First-principles data

With DFT (LDA), we obtain for ScTiBiAlO6 (R3) a magnetic moment per atom of 0.00 μB per atom.

Calculations on spinel CdY2Se4 (Fd-3m) with HSE06@PBE yield a calculated E_g of 1.50 eV.

With DFT-PBEsol, we obtain for ordered Si0.5Ge0.5 (I2_12_12_1) (remark: doubtful) a static relative permittivity of 15.6.

With vdW-DF, we obtain for boron nitride (P-6m2) a lowest zone-center optical phonon frequency (negative if imaginary) of 45.47 cm⁻¹.

Calculations on GeIn2STe3 (R3m) with DFT (LDA) yield an E_form of -0.30 eV/atom.

Calculations on Cd3S2Te (P3m1) with DFT-r2SCAN (remark: doubtful: it includes the strain energy of another functional's geometry) yield an E_form of -0.69 eV/atom.

Calculations on ordered GaP0.5As0.5 (Pmn2_1) (+1% biaxial strain in the (001) plane) with DFT-PBEsol yield a reciprocal of the direction-averaged inverse hole effective mass of 0.147 mₑ, a strain energy E_s of 1.636 meV atom⁻¹ and an average in-plane stress (σ_xx + σ_yy)/2 (tensile > 0) of 1.219 GPa.

With DFT (LDA), we obtain for K2TeCl3I3 (R3m) a reciprocal of the direction-averaged inverse hole effective mass of 0.918 mₑ.

With DFT-HSE06, we obtain for a sheet of Ge2S3Se (on the lattice of Sn2S3Se) a calculated lowest direct band-gap energy E_dir of 1.483 eV.

Calculations on WSeTe (P3m1) with PBE+D3(BJ) yield an atomic volume of 22.2 A^3/atom.

With rVV10, we obtain for magnesium scandium selenide (Fd-3m) (on the lattice of MgSc2S4) an electron effective mass of 0.41 mₑ.

With PET-OMAD-S (machine-learned potential), we obtain for SnGe4SSe4 (C2/m) a bulk modulus B_0 of 58 GPa.

Calculations on KTlTeCl6 (P4_2/mmc) with PET-OMat-S (machine-learned potential) yield an atomic volume of 31.1 A^3/atom.

With DFT-PBE, we obtain for MnFe5Sn2Ge2 (Cm) an atomic volume of 14.9 A^3/atom.

Calculations on NbW2MoS8 (P3m1) (-2% biaxial strain in the (0001) plane) with GFN1-xTB (tight binding) yield an average DOS within approximately ±0.4 eV of the Fermi level of 0.254 states/eV per atom, a strain energy E_s of 8.629 meV atom⁻¹ and an average in-plane stress (σ_xx + σ_yy)/2 (tensile > 0) of -4.325 GPa.

With DFT-r2SCAN, we obtain for a freestanding sheet of gallium monosulfide (on the lattice of GaSe) an E_vac − E_CBM of 4.61 eV.

With PET-OMat-S (machine-learned potential), we obtain for CaCdSSe (Pmm2) (remark: without LO-TO splitting) a highest phonon wavenumber at q = 0 (without LO–TO splitting) of 271 cm⁻¹.

Calculations on Hf2ZrNb2N5 (I4mm) with DFT (LDA) (remark: doubtful: it includes the strain energy of another functional's geometry) yield an E_form of -1.87 eV/atom.

Calculations on vanadium(IV) sulfide (P-3m1) with r2SCAN+rVV10 (remark: doubtful: it includes the strain energy of another functional's geometry) yield an E_form of -1.05 eV/atom.

With DFT-PBE, we obtain for trinickel silicide (Fm-3m) an average DOS within approximately ±0.2 eV of the Fermi level of 0.694 states/eV per atom and a Fermi velocity averaged over the Fermi surface of 4.426 10⁵ m/s.

Calculations on PdCoGeSi (P4mm) with DFT-PBEsol yield an average DOS within approximately ±0.2 eV of the Fermi level of 0.548 states/eV per atom, a Fermi velocity averaged over the Fermi surface of 3.241 10⁵ m/s, a spin polarization near E_F of -25.60 % and a maximum spin magnetic moment on a single atom of 0.116 μ_B.

Calculations on ordered PbTe0.5S0.5 (P4/mmm) with DFT-PBE yield a bulk modulus B_0 of 44 GPa.

With PET-OMAD-S (machine-learned potential), we obtain for ordered Sn0.25Si0.25Ge0.5 (Pm) (+1% uniaxial strain along [001]) an atomic volume of 24.7 A^3/atom.

Calculations on Cu2GaAlO4 (P-3m1) with DFT-PBE yield a static relative permittivity of 10.1.

Measurements on Ti2Ga (P63/mmc) find a volume of 16.15 Å³/atom (diffraction). Calculations on Ti2Ga (P6_3/mmc) with PET-OMat-S (machine-learned potential) yield an atomic volume of 16.2 A^3/atom.

Experimentally, unstrained LaNi2 (phase not stated) has a band gap of 0 eV (a metal, no gap). Calculations on LaNi2 (Fd-3m) (on the lattice of ZrNi2) with DFT-PBE yield a calculated E_g of 0.00 eV.

With DFT-PBEsol, we obtain for CuGaF4 (R-3m) an E_form of -1.82 eV/atom.

Calculations on RuIrCo (Imm2) (-2.4% uniaxial strain along [001]) with DFT-PBE yield a magnetic moment per atom of 0.27 μB per atom.

With vdW-DF-cx, we obtain for Sc2InGaO6 (R3) a calculated E_g of 3.02 eV.

Calculations on SrSnTi2O6 (P4mm) with DFT-PBEsol yield a calculated E_g of 1.24 eV.

Calculations on MgLi3 (P6_3/mmc) with r2SCAN+SOC (remark: doubtful) yield a DOS at the Fermi level of 0.369 states/eV per atom.

With DFT (LDA), we obtain for SiCl3 (C2/m) (+2.25% shear strain between [010] and [100]) a strain energy E_s of 0.324 meV atom⁻¹ and a shearing stress of 0.181 GPa.